Computed values

Crystal, Space group, Theory, Atomic volume [Å^3/atom], observed
HfSiO4, Cmmm, AM05, 10.1, HfSiO4 (I41/amd): volume 10.73 Å³/atom (diffraction)